r²SCAN+rVV10 gives C18H12N4 (P-1, no. 2) (1.5 GPa) (remark: doubtful) a mh* (harmonic average over directions) of 0.557 m0.
WC gives Zr5Cu2Al (I4/mmm) (remark: doubtful: it includes the strain energy of another functional's geometry) a formation enthalpy of -0.22 eV/atom.
DFT-PBEsol predicts that Br5 Cl1 Ge1 Rb2 (I4mm, no. 107) ((001) plane strained biaxially by +0.8%) has a conduction-band effective mass of 0.33 m0.
PET-OMat-S (machine-learned potential) gives Au1 Pd1 Sn1 (R3m, no. 160) a formation enthalpy of -0.23 eV/atom.
r²SCAN+D3(BJ) predicts that C16H4Cl4N4 (P-1) (-0.5% biaxial strain in the (001) plane) has a first-shell N bond distance (max.) of 1.382 angstrom and an out-of-plane strain normal to (001) of 0.947 %.
MACE-MPA-0+D3(BJ) (machine-learned potential) gives Ba3 Ga3 O14 Sb1 Si2 (P321, no. 150) an average volume per atom of 14.4 Å³ per atom.
EV93 gives Br4 Si1 (C2/c, no. 15) (8 GPa) (remark: doubtful) a mh* (harmonic average over directions) of 1.353 m0.
DFT-r2SCAN gives Mg1 Pb2 Se3 (Immm, no. 71) ((001) plane strained biaxially by +1%) a conduction-band effective mass of 0.22 m0.
TPSS gives Al4 Pb2 Pt1 Sc2 (I4/mmm, no. 139) an electronic DOS in a window of about ±0.2 eV centered on the Fermi energy of 0.399 states/eV per atom.
DFT-r2SCAN gives Ag3 In1 Sb2 (Cmcm, no. 63) a density of 8.027 g/cm3, a mean NN distance of 2.841 angstrom, a unit cell dimension a of 12.95 angstrom, a cell parameter along the b axis of 7.780 angstrom, a lattice parameter c of 5.602 angstrom and a mean Ag-site bond distance (CN = 8) of 2.879 angstrom.
r²SCAN+rVV10 predicts that Cd1 Cu2 O4 Zn1 (Imm2, no. 44) has a density of 6.129 g/cm3, a mean NN distance of 1.972 angstrom, a unit cell dimension a of 5.540 angstrom, a cell parameter along the b axis of 5.556 angstrom, a lattice parameter c of 6.495 angstrom and a mean Cu-site bond distance (CN = 4) of 1.936 angstrom.
HSE06+D3 gives C6H3F3 (C2/c, no. 15) an average volume per atom of 11.1 Å³ per atom. In the lab, C6H3F3 (C2/c) shows a volume of 11.65 Å³/atom (233 K, diffraction).
SCAN+rVV10 gives As1 S1 (F-43m, no. 216) an electronic DOS in a window of about ±0.2 eV centered on the Fermi energy of 0.596 states/eV per atom, an average vF of 7.343 10⁵ m/s and an energy relative to the C2/c phase of 705.7 meV atom⁻¹.
GW (G₀W₀@r²SCAN) gives CsGaBr6 (P1) a computed lowest direct bandgap of 5.058 eV.
PET-OMAD-S+D3(BJ) (machine-learned potential) predicts that Be1 Cd3 S3 Te1 (Amm2, no. 38) (remark: without LO-TO splitting) has a top zone-centre optical mode of 536 1/cm.
DFT-PBEsol predicts that rutile GeO2 (P42/mnm) has an ε(0) of 13.9. Experiment gives it a static permittivity of 14.5 (single crystal, in the basal plane, infrared reflectance).
DFT-r2SCAN predicts that Al1 Cd2 In3 O8 (R-3m, no. 166) has a formation enthalpy of -1.92 eV/atom.
DFT-r2SCAN predicts that Pb4Po3Te (Pm-3m) has a density of 9.001 g/cm3, a mean NN distance of 3.318 angstrom, a unit cell dimension a of 6.635 angstrom and a mean Pb-site bond distance (CN = 6) of 3.318 angstrom.
r²SCAN+D3(BJ) gives C50H48N6Se2 (P-1, no. 2) a min. optical phonon freq. at Γ (imag. as negative) of 32.86 1/cm.
DFT-PBEsol gives Co1 Ge2 Ni7 Si2 (Pm, no. 6) (+2% equibiaxial strain in (010), other strain components zero) an electronic DOS in a window of about ±0.4 eV centered on the Fermi energy of 0.481 states/eV per atom, an energy difference ΔE with respect to the unstrained lattice of 11.12 meV atom⁻¹ and a mean in-plane stress σ∥ (positive = tensile) of 7.725 GPa.
GFN1-xTB (tight binding) predicts that Pb5 Se6 Sn1 (P-3m1, no. 164) (uniaxial [0001] strain of +1%) has an energy difference ΔE with respect to the unstrained lattice of 0.407 meV atom⁻¹ and a uniaxial stress (+ tensile, − compressive) of 0.515 GPa.
N12 gives Al1 Cu1 (Cmcm, no. 63) an electronic DOS in a window of about ±0.2 eV centered on the Fermi energy of 0.258 states/eV per atom and an average vF of 10.61 10⁵ m/s.
HSE12s predicts that Hf2 N1 Ti1 (Cmmm, no. 65) has an average volume per atom of 16.4 Å³ per atom.
PET-OMAD-S (machine-learned potential) predicts that hcp In (P63/mmc) has an average volume per atom of 25.7 Å³ per atom. In experiments on In (I4/mmm), the volume is 26.02 Å³/atom (diffraction).
GFN1-xTB (tight binding) gives Se3 Zr1 (Cmcm, no. 63) (1 GPa) an electronic DOS in a window of about ±0.2 eV centered on the Fermi energy of 0.105 states/eV per atom.
MACE-MPA-0 (machine-learned potential) predicts that Ir2AlIn (P-3m1) has a second-order elastic constant C44 of 49.51 GPa, a Poisson's ratio (Voigt–Reuss–Hill average) of 0.382, a polycrystalline P-wave velocity of 4.348 km/s, a transverse acoustic velocity vT in polycrystalline form of 1.900 km/s and a Debye temperature (elastic) of 256.5 K.
DD-RSH-CAM predicts that double perovskite Cs2NaBiBr6 has a computed band gap Eg of 4.96 eV.
DFT (LDA) gives Co1 Cu1 (P3m1, no. 156) an orbital moment m_orb of the most strongly magnetic element of 0.083 Bohr magnetons.
DFT-HSE06 predicts that Al3 Ni4 W1 (I4/mmm, no. 139) (+2% uniaxial deformation along [001], cell otherwise fixed) has an electronic DOS in a window of about ±0.2 eV centered on the Fermi energy of 0.361 states/eV per atom.
N12-SX predicts that Cu1 O6 V2 (P-1, no. 2) has a total magnetic moment per atom of 0.11 μB per atom.
DFT-PBEsol predicts that Ga4 Ir1 Pt1 Sr2 (Amm2, no. 38) ((001) plane strained biaxially by +1.5%) has an electronic DOS in a window of about ±0.2 eV centered on the Fermi energy of 0.426 states/eV per atom, an energy difference ΔE with respect to the unstrained lattice of 4.261 meV atom⁻¹ and a mean in-plane stress σ∥ (positive = tensile) of 2.347 GPa.
r²SCAN+D3(BJ) predicts that BNH2 (P43212) (at 1.5 GPa) has a (V − V0)/V0 of -10.20 %.